First-principles data

r²SCAN gives the (221) surface of CoPt3Si8 [Pm-3m] (no spin) a specific surface energy of 1.14 J/m².
the study of a defect (r2SCAN+rVV10, against HSE06's band edges) predicts that interstitial Cu in AsS [Pbcn] has a defect formation energy for a midgap Fermi level, minimized over the allowed atomic chemical potentials of 0.78 eV and a midgap interstitial formation energy E_form relative to the elemental phase of 0.28 eV.
GGA-PBEsol predicts that InCuTh [F-43m] has an incompressibility of 93 GPa.
r²SCAN predicts that epsilon-SnAg3 has an E_form of 0.02 eV per atom. In experiments on it, the formation enthalpy is -0.04862 eV/atom (298.15 K, solid-state EMF at 327-427 K).
HSE gives Mg2SrN2 [P-3m1] a calculated minimum direct band gap of 2.91 eV and a calculated fundamental gap including spin–orbit effects of 2.90 eV.
r²SCAN predicts that a (111)-oriented Zr2Gd2O7 pyrochlore surface (remark: may be polar) has a specific surface energy of 1.50 J/m².
r²SCAN predicts that Sn3BaS4 [Pm] has a hydrogenic donor binding energy of 11.4 meV, an effective Bohr radius of a hydrogenic donor of 24.7 Å and an effective static dielectric constant seen by a point charge of 23.7.
HSE gives beta-Si3N4 [P63/m] a magnetic moment of 0.00 μ_B/atom.
evGW0 gives orthorhombic MgGeN2 a calculated VBM–CBM gap of 4.79 eV. When MgGeN2 (Pna21) is measured, the band gap is 4.28 eV (film, optical transmittance).
r²SCAN gives ReWV2 [Fm-3m] a magnetic moment of 0.00 μ_B/atom.
r²SCAN gives Hf15CaSi16 [Cm] a G-modulus of 95 GPa and an E of 234 GPa.
r²SCAN gives a (110)-oriented Ti15HfSr8Ba8O48 surface [I4mm] a specific surface energy of 1.17 J/m².
r2SCAN+rVV10 predicts that a (010)-oriented HgYCsSe3 surface [Cmcm] has a specific surface energy of 0.32 J/m².
r2SCAN+rVV10 gives SnCuF6 [P-1] (remark: the magnetic order is undecided) a magnetic moment of 0.00 μ_B/atom.
a search for hops corrected in HSE06 (with a learned potential, which alone relaxed some or all structures) predicts that BaTa2O6 [P-31m] has a HSE06 migration barrier of interstitial Cu along the lowest-energy path of 0.263 eV.
r²SCAN predicts that Sr5Zn6As8 [C2/m] has a G-modulus of 38 GPa and an E of 92 GPa.
r²SCAN predicts that La2NiBi [Pnma] has an equilibrium crystal shape (ECS) elongation of 1.16, a Wulff shape flatness of 1.05, a dominant facet family's share of the equilibrium crystal shape (ECS) area of 26 %, a Wulff-shape surface energy Σγ_hkl A_hkl/ΣA_hkl of 0.83 J/m², an energy of formation of a 5 nm nanocrystal of -0.603 eV per atom and an equilibrium crystal shape (ECS) sphericity Ψ of 0.95.
r2SCAN+U+rVV10 predicts that cadmium ferrite (Fe2CdO4) has a volumetric mass density of 5.80 g/cm^3 and a decomposition energy ΔE_d (compound minus competing phases) of 27 meV atom⁻¹. Experimentally, it has a density of 5.76 g/cm³ (spinel, X-ray density).
r²SCAN gives Ga2Ca5As6 [Pbam] an E_form of -1.13 eV per atom.
PBE0 gives Sr7Mg16InO24 [Fmm2] (remark: the magnetic order is undecided) a highest magnetic moment on any atom of 0.15 μ_B and a spontaneous magnetization of 0.02 T.
r²SCAN predicts that the neutral V_Pd defect in Pd5Ge2 [C2/c] has a vacancy formation energy of the least electronegative element of 0.95 eV and a ΔM_tot per vacancy of 0.00 μ_B.
r²SCAN gives a (010)-oriented BeGeN2 surface [Pmc2_1] an IP of 6.44 eV.
vdW-DF-cx predicts that Sn2Sb2Te5 [P-3m1] has an E_form of -0.19 eV per atom.
HSE gives BaB4Se7 [Pmn2_1] a calculated VBM–CBM gap of 3.06 eV.